Formula, Symmetry, System, Functional, Remark, Result, lab value
AgPt2Ir3, "Cm, No. 8", -, PBEsol, -, average volume per atom 14.7 Å3/atom, -
Mo2WN, P63/mmc, -, vdW-DF-cx, doubtful: it includes the strain energy of another functional's geometry, formation energy -0.17 eV/atom, -
TiIn2KCl6, "R3, No. 146", uniaxial strain ε = -2% along [1-100], PBEsol, -, unit-cell parameter c 18.06 Å; D_calc 3.056 g/cm^3; mean nearest-neighbour distance 2.590 Å; minimum distance from In to its nearest neighbors 3.031 Å; longest In–X distance (X = first-shell neighbor) 3.339 Å, -
titania, "P63/mmc, No. 194", pressurized to 6 GPa, PBEsol, -, average volume per atom 22.9 Å3/atom, "TiO2 (P42/mnm) at ambient pressure: volume 10.39 Å³/atom (300 K, diffraction)"
Ti3Si4C7, "R3m, No. 160", ε_biax = +1.6% in the (0001) plane, r2SCAN, -, orientationally averaged effective hole mass (harmonic average) 0.739 mₑ; E_strained − E_unstrained 7.785 meV atom⁻¹; direction-averaged in-plane stress σip (positive for tension) 6.718 GPa, -
karrooite (magnesium dititanate), -, -, GFN1-xTB (tight binding), -, average volume per atom 9.9 Å3/atom, volume 11.37 Å³/atom (diffraction)
In2Mg2O5, "P63/mmc, No. 194", -, SCAN, doubtful: it includes the strain energy of another functional's geometry, formation energy -2.27 eV/atom, -
CuCoTi, "I4mm, No. 107", -, r2SCAN, -, net magnetization 0.21 μ_B/atom, -
C10H10Br6IN2P, C2/m, -, rVV10, -, average volume per atom 16.0 Å3/atom, -
Ir9MoV2, "P4/mmm, No. 123", -, PBEsol, -, lowest ω_opt(Γ) (< 0 if imaginary) 91.14 1/cm, -
Al2SiO5, "Pnnm, No. 58", sheared by +3.6% between the [100] and [001] axes, HSE06, -, theoretical bandgap 6.82 eV, "unstrained Al2SiO5 (andalusite, Pnnm): band gap 9.2 eV (300 K, normal-incidence specular reflectance)"
ordered In0.25Ga0.25Al0.5Sb, "P222, No. 16", sheared by +3.38% between the [010] and [100] axes, HSE06, -, density of states within about 0.2 eV of the Fermi energy 0.304 states/eV per atom, -
chalcopyrite AgGaSe2, I-42d, +1.5% shear strain between [110] and [001], HSE06, -, theoretical lowest direct bandgap 1.417 eV; orientationally averaged effective hole mass (harmonic average) 0.310 mₑ; E_strained − E_unstrained 0.458 meV atom⁻¹; τ 0.378 GPa, "unstrained AgGaSe2 (chalcopyrite, I-42d): band gap 1.8 eV (298 K)"
Fe6Mn5Si, "Immm, No. 71", -, PBEsol, -, average volume per atom 10.6 Å3/atom, -
MgVCo4Ga2, P4/mmm, -, vdW-DF-cx, doubtful: it includes the strain energy of another functional's geometry, formation energy -0.28 eV/atom, -
CrNb2Ta3C6, "P3m1, No. 156", uniaxial strain ε = -4.5% along [1-100], LDA, -, net magnetization 0.11 μ_B/atom, -
ZrMoCN, "P4mm, No. 99", -, HSE06, doubtful: it includes the strain energy of another functional's geometry, formation energy -0.67 eV/atom, -
HgN6, "P21/c, No. 14", ε_biax = +0.75% in the (100) plane, HSE06+D3(BJ), -, theoretical lowest direct bandgap 3.713 eV, -
BiScCl6, R-3, -, PET-OMat-S+D3(BJ) (machine-learned potential), -, C44 22.58 GPa; Poisson's ratio νH in the Hill approximation 0.250; polycrystalline P-wave velocity 3.622 km/s; aggregate shear-wave velocity VS 2.090 km/s; Debye temperature derived from elastic moduli 233.4 K, -
Zn2Rh3Ba, "P6/mmm, No. 191", "ε_biax = -3.6% in the (0001) plane, all other strains zero", PBEsol, -, E_strained − E_unstrained 45.78 meV atom⁻¹; direction-averaged in-plane stress σip (positive for tension) -12.19 GPa, -
SnAl2CdO6, "P-3m1, No. 164", -, rev-vdW-DF2, -, average volume per atom 11.8 Å3/atom, -
MgMnSi, P4/nmm, -, PBEsol, -, average volume per atom 15.1 Å3/atom, -
silicon, "C2/m, No. 12", "ε_biax = +3.6% in the (010) plane, all other strains zero", PET-MAD-S 1.6 (machine-learned potential), without LO-TO splitting, maximum zone-center phonon frequency (no LO-TO splitting) 490 1/cm, unstrained Si (Fd-3m): highest zone-centre phonon 520 cm⁻¹ (Raman scattering)
NiPdMn, "C2/m, No. 12", pressurized to 5 GPa, PBEsol, -, density of states within about 0.2 eV of the Fermi energy 0.997 states/eV per atom; spin polarization ratio near the Fermi energy 9.28 %; max. atomic spin moment ms 3.409 μB, -